Calculated properties

Within r2SCAN+U, with Eu²⁺ and U = 5 eV, EuPO2N (Cmc21) is found to have an energy position of the first unoccupied 4f state from r²SCAN+U of 12.3 eV and an uppermost filled 4f level position calculated with r2SCAN + Hubbard U of 1.7 eV.
Ca4MnO5 (C2/m, No. 12) was studied in r2SCAN+U, where its calculated electronic band gap equals 3.3 eV.
Within DFT-r2SCAN, CuAlS2 (P-4m2) is found to have a compression modulus of 90 GPa. In experiments on CuAlS2 (I-42d), the bulk modulus is 99 GPa (300 K, X-ray diffraction under pressure).
Within DFT-r2SCAN, Li6LuP3 (P-3m1, No. 164) is found to have a formation energy per atom of -0.9 eV/atom.
K3NaFeCl6 (P21/m) was studied in r2SCAN+U+rVV10 (remark: the magnetic order is undecided), where its highest magnetic moment on any atom equals 3.56 μ_B and its net magnetization equals 0.10 T.
Within DFT-r2SCAN, ScPt2Be (P4/mmm, No. 123) is found to have a density of 13.02 g/cc, a ΔE vs. competing phases of 110 meV/atom, a cohesive energy per atom of 5.78 eV/atom and a N(EF) of 0.29 per eV per atom.
Within HSE06+D3, KSn2Cl5 (I4/mcm, No. 140) is found to have a formation energy per atom of -1.4 eV/atom.
BaCu2Te2 (Pnma) (temperature: 300) was studied in PET-MAD, anharmonic (SCPH), static frequency at 300 K, on a structure that the potential relaxed and DFT didn't, where its static frequency of the lowest Γ-point optical phonon at 300 K from SCPH with a machine-learned potential equals 35 cm^-1.
Within r2SCAN+U, Na2Fe2F7 (Imma, No. 74) is found to have a formation energy per atom of -2.8 eV/atom.
Within r2SCAN+rVV10, Hg2WS2 (P3m1, No. 156) is found to have a compression modulus of 46 GPa.
Within DFT-r2SCAN, Mn4PdPt (P4/mmm, No. 123) is found to have a highest magnetic moment on any atom of 3.95 μ_B, a net magnetization of 0.00 T, a magnitude of the spin polarization at the Fermi level of 0.0 % and an energy by which FM order is favored over the best competing order of -294.5 meV per magnetic atom.
Within r2SCAN+U, V4O7F6 (R3) is found to have an atomic volume of 19 Å³/atom.